First-principles data

orthorhombic AgC6F5 (space group Cmcm) by HSE06+D3 (remark: doubtful: two programs disagree under rVV10) → lattice parameter a 10.00 Å; vs experiment: a = 9.87, b = 11.4, c = 5.612 Å (173 K, diffraction, on the paper's own axes)